First-principles data

[GW (G0W0@PBE)] wurtzite aluminum phosphide, -1% biaxial strain in the (0001) plane: calculated band gap = 2.80 eV [lab value: unstrained AlP (F-43m): band gap = 2.45 eV (300 K, indirect)]
[SCAN] hexagonal diamond silicon [P6_3/mmc, hexagonal]: volume = 20.1 Å³ per atom [lab value: Si (Fd-3m): volume = 20.02 Å³/atom (298 K, diffraction)]
[PBE] Ge1 Ir1 Ru1 Si1 [P4mm, tetragonal]: density = 11.81 g/cm³, mean distance to the nearest neighbour = 2.563 Å, lattice constant a = 2.931 Å, lattice constant c = 6.446 Å, mean distance from the Ir site to its 13 nearest neighbours = 2.767 Å
[PBE+D3(BJ)] Se1 Te1 W1 [P6_3mc, hexagonal], +1.5% biaxial strain in the (0001) plane: strain normal to the (0001) plane = -0.607 %
[PBE] pyrite palladium diselenide: density of states within about 0.4 eV of the Fermi level = 0.564 states/eV per atom
[PBEsol] Ge11 Sn5 [Pm, monoclinic], +1.6% biaxial strain in the (001) plane, other dimensions held: energy relative to the unstrained cell = 5.271 meV/atom, mean in-plane stress, positive in tension = 2.094 GPa
[LDA] iron telluride (FeTe) [P4/nmm, tetragonal], on the lattice of FeSe: net magnetic moment = 0.91 μB per atom
[PBE] Fe2 Ga1 N3 [Imm2, orthorhombic], +1.2% biaxial strain in the (100) plane: longest distance from N to its first shell of neighbours = 2.014 Å, strain normal to the (100) plane = -0.974 %
[HSE06@PBE] Mg1 Te4 Zn3 [P6_3mc, hexagonal]: calculated band gap = 2.30 eV [lab value: Mg1 Te4 Zn3 (alloy, F-43m): band gap = 2.4 eV (UV-vis-NIR transmittance)]
[MACE-MPA-0 (machine-learned potential)] CoNiGe4 [P4/nmm]: elastic constant C44 = 36.32 GPa
[r2SCAN] W4S3Se5 [P3m1], +2% biaxial strain in the (0001) plane: calculated smallest direct gap = 0.919 eV
[MACE-MPA-0 (machine-learned potential)] Al1 Lu1 O6 Sc2 [R3, rhombohedral] (remark: without LO-TO splitting): highest zone-center phonon frequency = 634 cm⁻¹
[SevenNet-0 (machine-learned potential)] willemite-II silicon nitride, at 4 GPa: volume = 9.6 Å³ per atom [lab value: Si3N4 (P63/m) at ambient pressure: volume = 10.39 Å³/atom (150 K, diffraction)]
[GFN1-xTB (tight binding)] Al4 N1 P3 [Amm2, orthorhombic]: volume = 19.4 Å³ per atom
[BLYP] Ni2 Pd1 Pt1 [C2/m, monoclinic], +1% uniaxial strain along [100]: net magnetic moment = 0.53 μB per atom
[PBE+U] CuGaO2 [P3m1]: calculated band gap = 0.00 eV [lab value: CuGaO2 (delafossite): optical gap = 3.6 eV (direct absorption edge)]